Calculated properties

The point defect V_O^× (site 2 of 3) in a sheet of copper metagermanate (simulation box of 30 atoms) was studied in r2SCAN meta-GGA (remark: not the ground state), where its calculated largest spacing between adjacent energy levels near the Fermi level equals 0.926 eV and its calculated energy separation between the highest filled and lowest empty states equals 0.520 eV. Within r2SCAN meta-GGA, MgZn3O4 (Pm) is found to have a calculated largest spacing between adjacent energy levels near the Fermi level of 1.795 eV and a calculated energy separation between the highest filled and lowest empty states of 1.795 eV. In experiments on MgZn3O4 (alloy, P63mc), the band gap is 3.83 eV (film, optical absorption). Within HSE06 hybrid DFT, the point defect V_I^× in SrKBrI2 (Cmcm) (simulation box of 30 atoms) is found to have a calculated largest spacing between adjacent energy levels near the Fermi level of 3.215 eV, a calculated energy separation between the highest filled and lowest empty states of 0.840 eV, a total magnetic moment per cell of 1 Bohr magnetons and a max. atomic spin moment ms of 0.041 Bohr magnetons. Within r2SCAN meta-GGA, the point defect C_Al in sodalite-type C4A3 (1 of 12 replaced) is found to have a calculated largest spacing between adjacent energy levels near the Fermi level of 4.426 eV and a calculated energy separation between the highest filled and lowest empty states of 0.000 eV. Within HSE06 hybrid DFT, the point defect Cu_i^× in BiAcK2Se4 (P2/m) (simulation box of 32 atoms) is found to have a calculated largest spacing between adjacent energy levels near the Fermi level of 2.320 eV and a calculated energy separation between the highest filled and lowest empty states of 0.000 eV. Within ωB97X, Cl substituting for O (site 6 of 6) in BaV3O8 (P21/m) (6.25% Cl) is found to have a calculated largest spacing between adjacent energy levels near the Fermi level of 7.659 eV, a calculated energy separation between the highest filled and lowest empty states of 7.659 eV, a total magnetic moment per cell of 3 Bohr magnetons and a max. atomic spin moment ms of 0.997 Bohr magnetons. Within r2SCAN meta-GGA, TaLuN2O (Pmc2_1) is found to have a calculated largest spacing between adjacent energy levels near the Fermi level of 1.948 eV and a calculated energy separation between the highest filled and lowest empty states of 1.948 eV. Bi substituting for Pt in 1T-PtS2 (P-3m1) (1 in 9) was studied in DD-r²SCANH, where its calculated largest spacing between adjacent energy levels near the Fermi level equals 0.456 eV, its calculated energy separation between the highest filled and lowest empty states equals 0.451 eV, its total magnetic moment per cell equals 1 Bohr magnetons and its max. atomic spin moment ms equals 0.107 Bohr magnetons. Measurements on undoped PtS2 (P-3m1) find a band gap of 0.95 eV (layer-type structure). Within DD-RSH-CAM, dimagnesium silicate (Cmc2_1) is found to have a calculated largest spacing between adjacent energy levels near the Fermi level of 8.877 eV and a calculated energy separation between the highest filled and lowest empty states of 8.877 eV. In experiments on Mg2SiO4 (forsterite, Pnma), the band gap is 8.8 eV (298 K, approximate value). Within HSE06 hybrid DFT, a neutral O vacancy (site 2 of 2) in BaZnO2 (Cmcm) (32-atom cell) is found to have a calculated largest spacing between adjacent energy levels near the Fermi level of 2.712 eV and a calculated energy separation between the highest filled and lowest empty states of 2.712 eV. Within vdW-DF-C09, the point defect Bi_Cd in Zn2CdMgO4 (R3m) (1 of 4 replaced) is found to have a calculated largest spacing between adjacent energy levels near the Fermi level of 1.304 eV and a calculated energy separation between the highest filled and lowest empty states of 0.000 eV. Within r2SCAN meta-GGA, NaRbSe (P4/nmm) is found to have a calculated largest spacing between adjacent energy levels near the Fermi level of 2.590 eV and a calculated energy separation between the highest filled and lowest empty states of 2.590 eV.